compound & symmetry & measured & theory & remark & result \\
\hline
Gd2GeCl2 & P-3m1 & - & r2SCAN+rVV10 & - & calculated E$_{g}$^dir 0.33 eV \\
defect chalcopyrite ZnAl$_{2}$Se$_{4}$ & - & band gap 3.52 eV (13 K, optical energy gap), density 4.37 g/cm³ (chalcopyrite type) & HSE06 & - & calculated E$_{g}$^dir 3.28 eV; calculated density 4.23 g/cm³; formation energy ΔE$_{cp}$ relative to the most competing phases -18 meV atom⁻¹ \\
Dion–Jacobson CsNdTa$_{2}$O$_{7}$ & P4/mmm & - & HSE06 & 4f levels left out & calculated E$_{g}$^dir 4.03 eV \\
RbAl$_{2}$F$_{7}$ (rubidium aluminum fluoride) & P4/mmm & - & HSE06 & - & calculated E$_{g}$^dir 10.06 eV; calculated density 3.43 g/cm³; formation energy ΔE$_{cp}$ relative to the most competing phases 2 meV atom⁻¹ \\
Na$_{4}$La$_{2}$(CO$_{3}$)$_{5}$ & Cmc2$_{1}$ & - & HSE06 & - & calculated E$_{g}$^dir 6.67 eV; calculated density 3.59 g/cm³; formation energy ΔE$_{cp}$ relative to the most competing phases -5 meV atom⁻¹ \\
TlSbSe$_{2}$ & P2$_{1}$/m & TlSbSe2 (monoclinic, P21): band gap 0.82 eV (single crystal) & HSE06 & - & calculated E$_{g}$^dir 1.23 eV; calculated E$_{g}$ (with SOC) 0.95 eV \\
NaLiAl$_{2}$Te$_{4}$ (sodium lithium aluminum telluride) & I-4 & - & HSE06 & - & calculated E$_{g}$^dir 3.29 eV; calculated density 3.82 g/cm³; formation energy ΔE$_{cp}$ relative to the most competing phases 15 meV atom⁻¹ \\
H$_{3}$IO$_{2}$ & P-1 & - & r2SCAN+D4 & - & calculated E$_{g}$^dir 2.86 eV \\
Y$_{3}$Mn$_{2}$As$_{2}$F$_{7}$ & Immm & - & r2SCAN+U & - & calculated E$_{g}$^dir 1.99 eV \\
CuHgSbSe$_{3}$ & Cmc2$_{1}$ & - & HSE06 & - & calculated E$_{g}$^dir 1.19 eV \\
Na$_{3}$AuO$_{2}$ (sodium gold oxide) & Ibam & - & HSE06+D3 & - & calculated E$_{g}$^dir 2.60 eV; calculated density 6.01 g/cm³; formation energy ΔE$_{cp}$ relative to the most competing phases -21 meV atom⁻¹ \\
Na$_{3}$P$_{7}$ (sodium phosphide) & R3c & - & HSE06 & - & calculated E$_{g}$^dir 2.64 eV \\
LuBiSe$_{3}$ (lutetium bismuth selenide) & R3m & - & HSE06 & - & calculated E$_{g}$^dir 1.55 eV \\
Li$_{3}$PSe$_{4}$ & I-42m & - & HSEsol & - & calculated E$_{g}$^dir 2.98 eV; calculated density 3.42 g/cm³; formation energy ΔE$_{cp}$ relative to the most competing phases 25 meV atom⁻¹ \\
Mn2I3Cl & C2 & - & r2SCAN+U+rVV10 & - & calculated E$_{g}$^dir 3.76 eV \\
Cs$_{5}$InTe$_{4}$ (cesium indium telluride) & I-4 & - & HSE06 & - & calculated E$_{g}$^dir 2.29 eV \\
alpha-AlF$_{3}$ & - & band gap 11.0 eV (approximate value) & r2SCAN & - & calculated E$_{g}$^dir 9.00 eV \\
TaNbS2Cl6 & P-1 & - & HSE06 & - & calculated E$_{g}$^dir 2.59 eV \\
RbEuP$_{2}$O$_{7}$ & R3m & - & r2SCAN & - & calculated E$_{g}$^dir 0.64 eV \\
Ca$_{2}$SbCl & I4$_{1}$/amd & - & HSEsol & - & calculated E$_{g}$^dir 1.59 eV; calculated E$_{g}$ (with SOC) 1.56 eV; calculated density 3.41 g/cm³; formation energy ΔE$_{cp}$ relative to the most competing phases 79 meV atom⁻¹ \\
Eu$_{2}$SiO$_{4}$ & C2/m & Eu2SiO4 (P21/c): band gap 2.5 eV (295 K, optical absorption edge) & r2SCAN+rVV10 & - & calculated E$_{g}$^dir 0.33 eV \\
MoBr$_{2}$Cl & Fddd & - & r2SCAN+U+rVV10 & - & calculated E$_{g}$^dir 3.34 eV \\
AlHTe & R-3 & - & HSE06 & - & calculated E$_{g}$^dir 4.12 eV \\
AlSiSe$_{3}$ & P-31m & - & HSE06 & - & calculated E$_{g}$^dir 2.98 eV \\